Simulation summary

Cd4Zn4STe7 (space group Cm), +2% biaxial strain in the (100) plane, other dimensions held
functional: PBE
theoretical minimum direct band gap: 0.422 eV

Ca$_2$TeSe (space group P4mm, tetragonal), ordered, space group P4mm, 50% unlike pairs
functional: PBEsol
theoretical minimum direct band gap: 1.446 eV

AlInGaN$_3$ (space group I4mm, tetragonal), in the ScInGaN$_3$ lattice
functional: rSCAN
theoretical minimum direct band gap: 1.234 eV

alpha-quartz SiO$_2$ (space group P3$_1$21, trigonal), +2% uniaxial strain parallel to [0001]
functional: PBE0@PBE
theoretical minimum direct band gap: 8.684 eV
measured: unstrained SiO2 (P42/mnm): optical gap 8.75 eV (single crystal, 290 K, optical absorption threshold)

GeZr2O6 (space group C222)
functional: LDA
theoretical minimum direct band gap: 4.446 eV

3R-WS$_2$, P = 1.5 GPa
functional: LDA
theoretical minimum direct band gap: 1.944 eV
measured: WS2 (3R, R3m) at ambient pressure: smallest direct gap 2.06 eV (77 K, A exciton transition energy, exciton binding not added)

ScN (space group P63/mmc), started as NiAs type
functional: LAK
theoretical minimum direct band gap: 0.570 eV
measured: ScN (rock-salt, Fm-3m): smallest direct gap 2.1 eV

Y$_2$TaNbO$_8$ (space group C2, monoclinic), +1.5% uniaxial strain parallel to [001]
functional: HSE06
theoretical minimum direct band gap: 5.495 eV

Bi3SbS3Te3, sheet, +2% biaxial strain in its plane
functional: PBE+D3
theoretical minimum direct band gap: 1.043 eV

Al4TeSeS2 (space group P3m1)
functional: LDA
theoretical minimum direct band gap: 0.904 eV

Sr$_2$BiTaO$_6$ (space group Pmm2, orthorhombic), in the Ca$_2$BiTaO$_6$ lattice
functional: PBE0
theoretical minimum direct band gap: 3.777 eV

Bi$_2$Se$_3$, two-dimensional structure
functional: WC
theoretical minimum direct band gap: 1.110 eV